Compound & Space group & Case & Theory & Remark & Result & experiment \\
\hline
NaSc₃HgSbAs₃ & R3m & - & DFT-PBE & - & bulk elastic modulus 43 GPa & - \\
brucite (MgH₂O₂) & - & 2D sheet, 2 layers & r2SCAN+D3(BJ) & - & reciprocal of the direction-averaged inverse hole effective mass 1.069 m_0 & - \\
VMoGe₄ & P2₁/m & (010) face, 3.4 Å film & DFT-r2SCAN & doubtful: it includes the strain energy of another functional's geometry & surface formation energy 1.61 J/m² & - \\
TlCl & Fm-3m & - & DFT-PBE & - & volume per atom 34.8 Å³ per atom & TlCl (Pm-3m): volume = 29.68 Å³/atom (diffraction) \\